DFT results

W2MoTeS2Se3, sheet
functional: HSE03
theoretical band gap: 1.98 eV

In$_{2}$Bi$_{2}$As$_{3}$Br$_{3}$, neutral $\mathrm{V_{Br}}$ (site 1 of 3) in a sheet, calculated in a cell of 20 atoms
functional: LDA
remark: doubtful
work function: 5.47 eV

ScNbC2 (R-3m), (11-20) surface, 8.0 Å film
functional: r2SCAN
specific surface energy: 3.18 J/m^2

cubic SnP, neutral $\mathrm{P_{Sn}}$, P-rich environment, 32 atoms per supercell
functional: PET-MAD-S 1.6 (machine-learned potential)
formation energy E$_{f}$: 0.34 eV

monoclinic GaInSe$_{2}$ (Cm), free-standing 2D crystal, N = 3 layers
functional: LDA
remark: doubtful
conduction band minimum below the vacuum level: 4.30 eV

tetragonal ZnIr$_{2}$B$_{2}$(1 0 1) (I4/mmm), film thickness 8.6 Å
functional: PBEsol
mean nearest-neighbour distance: 2.181 Å
slab thickness between the outermost nuclei: 7.859 Å
minimum distance between any two atoms: 2.033 Å

alpha-quartz SiO2 (P3221)
functional: rigid-ion Morse (force field)
V/N: 12.7 Å³ per atom
experiment: volume 12.56 Å³/atom (diffraction)

monoclinic ZnBeSTe (Cm)
functional: PBEsol
orientationally averaged effective hole mass (harmonic average): 0.311 m₀
shear modulus (VRH average): 37.17 GPa
E$_{VRH}$: 94.33 GPa
Poisson's ratio from the Hill-averaged bulk and shear moduli: 0.269
polycrystalline longitudinal elastic wave velocity v$_{l}$: 4.959 km/s

orthorhombic PtTiSi(0 0 1) (Pnma), film thickness 7.4 Å
functional: PBE
work function: 4.23 eV

MnS (R-3m)
functional: PBE
theoretical widest DOS gap near the Fermi level E$_{F}$: 0.711 eV
theoretical E$_{gap}$ (HOMO-LUMO): 0.711 eV

tetragonal Ti$_{2}$PbSrO$_{6}$ (I$\bar{4}$2m)
functional: MACE-MPA-0+D3(BJ) (machine-learned potential)
ω$_{max}$(Γ) of the simulation cell: 795.9 cm^-1

hexagonal diamond (C), (10$\bar{1}$1) facet, film thickness: 8.7 Å, termination: H
functional: PBE0@PBE
theoretical band gap: 3.80 eV
experiment: bulk C (phase not stated): band gap 5.33 eV (insulating carbon (diamond))

orthorhombic MoWV$_{2}$S$_{8}$ (Pmm2)
functional: PBE+D3(BJ)
lattice constant a: 3.144 Å
b-axis lattice constant: 11.79 Å
lattice parameter c: 5.451 Å
D$_{calc}$: 5.243 g/cm³
mean nearest-neighbour distance: 2.354 Å
mean separation ⟨d⟩ between vanadium and its 6 closest neighbors: 2.347 Å

In3AlP4 (Cm), (010) surface, 10.3 Å film
functional: PBEsol
conduction band minimum below the vacuum level: 4.25 eV

Au, neutral $\mathrm{V_{Au}}$, calculated in a cell of 27 atoms
functional: PBEsol
average outward relaxation of the first-neighbor shell around the defect: -0.049 Å
largest atomic shift in the host crystal: 0.049 Å

monoclinic LiSbSeS (Pm)
functional: PBE
⟨d$_{NN}$⟩ for S: 2.460 Å
⟨d$_{NN}$⟩ for Se: 2.620 Å

tetragonal RhLaSi$_{3}$ (I4mm), $\mathrm{Ga_{Si}}$ (5-fold site), 1/15 substitution
functional: PBEsol
lattice constant a: 4.242 Å
lattice parameter c: 9.846 Å
mean distance between the dopant and its 5 nearest neighbours: 2.625 Å
relative change in volume per atom: 0.684 %

rhombohedral Fe$_{2}$O$_{3}$(0001) (R$\bar{3}$c), film thickness 8.9 Å
functional: PBE
remark: doubtful
DOS within ~0.2 eV of E$_{F}$: 0.931 states/eV per atom
near-E$_{F}$ spin polarization: -61.11 %

rhombohedral Ga$_{5}$InN$_{6}$ (R3), neutral $\mathrm{V_{N}}$ (site 3 of 4), 24-atom simulation cell, with respect to the elemental phases
functional: MACE-MPA-0 (machine-learned potential)
formation energy E$_{f}$: 2.58 eV

monoclinic Al$_{3}$Ga$_{2}$InN$_{6}$ (Cm)
functional: PBE
theoretical band gap: 1.86 eV

orthorhombic W$_{4}$Ge$_{3}$Si$_{5}$ (Amm2), neutral $\mathrm{Si_{W}}$ (next to 2 Ge and 8 Si), calculated in a cell of 24 atoms
functional: r2SCAN
DOS within ~0.4 eV of E$_{F}$: 0.243 states/eV per atom

zircon-type HfSiO$_{4}$(1 1 0), film thickness 11.6 Å
functional: r²SCAN+D3(BJ)-ATM
conduction band minimum below the vacuum level: 3.06 eV

CdZn5 (P-6m2), neutral Zn vacancy (site 2 of 3), 24-atom cell
functional: r2SCAN
DOS within ~0.4 eV of E$_{F}$: 0.251 states/eV per atom

ferroelectric TaLiO$_{3}$ (R3c)
functional: HSE06@PBE
theoretical widest DOS gap near the Fermi level E$_{F}$: 5.722 eV
theoretical E$_{gap}$ (HOMO-LUMO): 5.722 eV
experiment: band gap 4.71 eV (UV absorption edge)